1. CaCdSn2O6 (R3): a calculation of effective masses (r²SCAN on HSE06's structure, without spin-orbit coupling) direction-averaged hole mass 3.71 mₑ, conduction-band density of states effective mass 0.27 mₑ, lightest principal electron mass 0.27 mₑ, m*e along the heaviest axis 0.28 mₑ, splitting between the lowest and next conduction bands at the conduction band minimum 3.31 eV, DOS effective mass md* for holes 4.95 mₑ
2. CsIn3Ga2Te8 (C2/m), temperature: 300: Boltzmann equation in PET-MAD, on a structure that the potential relaxed and DFT didn't average phonon thermal conductivity at 300 K from Boltzmann transport with an ML potential 0.46 W/m·K, maximum directional lattice thermal conductivity κ_lat at T = 300 K (BTE with MLIP force constants) 0.87 W/m·K, Boltzmann-transport lattice thermal conductivity κl along the poorest-conducting direction at 300 K from a machine-learned force field 0.16 W/m·K, max-to-min anisotropy ratio of the phonon thermal conductivity at 300 K from BTE calculations with a machine-learned force field 5.29, average isotopically pure lattice thermal conductivity at 300 K (BTE, machine-learning potential) 0.46 W/m·K, mean relative phonon linewidth at 300 K (BTE, machine-learning potential) 5.7 %
3. Ba2H2S (P-3m1): DFT (r2SCAN) formation energy -1.33 eV/atom
4. zircon-type tantalum borate: DFT (r2SCAN) crystal density 8.00 g/cm^3, energy relative to competing phases -68 meV per atom, cohesive energy of the solid 7.18 eV/atom [experiment: density = 7.86 g/cm³ (behierite)]
5. LaRh2Si2 (I4/mmm): phonons alone in PBEsol, at 300 K electronic mean free path ℓ at T = 300 K 6.7 nm
6. HfTiH3 (Cmme), element: H: PBEsol, harmonic one-dimensional root mean square displacement of hydrogen atoms at 298 K (PBEsol) 0.131 angstrom
7. HfZnGaAl (Pmmm): DFT (r2SCAN) V/N 16.2 Å³ per atom
8. Ba2(CN2)Br2 (C2/m), temperature: 300: DFT (r2SCAN) four-phonon scattering fraction for heat-carrying modes at 300 K from the Boltzmann transport equation with r2SCAN 17 %, cutoff MFP giving half of the total lattice thermal conductivity at 300 K by the BTE with the r2SCAN meta-GGA 20.1 nm
9. CaAl2As2 (R-3m): hybrid DFT (HSE06) computed lowest direct bandgap 1.66 eV
10. CsPb3Sn2 (P-3m1): r²SCAN+rVV10 formation energy -0.12 eV/atom
11. InSn2Br5 (I4/mcm): DFT (r2SCAN) (remark: or more) m*e along the heaviest axis 50 mₑ
12. Hg3O (P-1): r²SCAN+rVV10 width of the photon-energy range with indefinite permittivity 0.36 eV, chroma C* 3, lightness in CIE L*a*b* colour space 78, red–green coordinate a* 3, color coordinate b* 2, lowest principal plasma energy 0.71 eV
13. TiTaMo2 (Fm-3m): DFT (r2SCAN) crystal density 10.79 g/cm^3, cohesive energy of the solid 6.08 eV/atom, total density of states (TDOS) at EF 1.193 per eV per atom
14. LaCu4PO (P-3): r²SCAN+rVV10 formation energy -1.02 eV/atom
15. IrAsSe (Pmn21): r²SCAN+rVV10 crystal density 10.51 g/cm^3, energy relative to competing phases 41 meV per atom, cohesive energy of the solid 5.04 eV/atom [experiment: IrAsSe (pyrite type, Pa-3): density = 10.97 g/cm³ (298 K, X-ray density)]
16. rock-salt scandium monosulfide (Fm-3m), compare: structure: DFT (PBE) PBE band gap 0.00 eV [experiment: band gap = 0 eV (a metal, no gap)]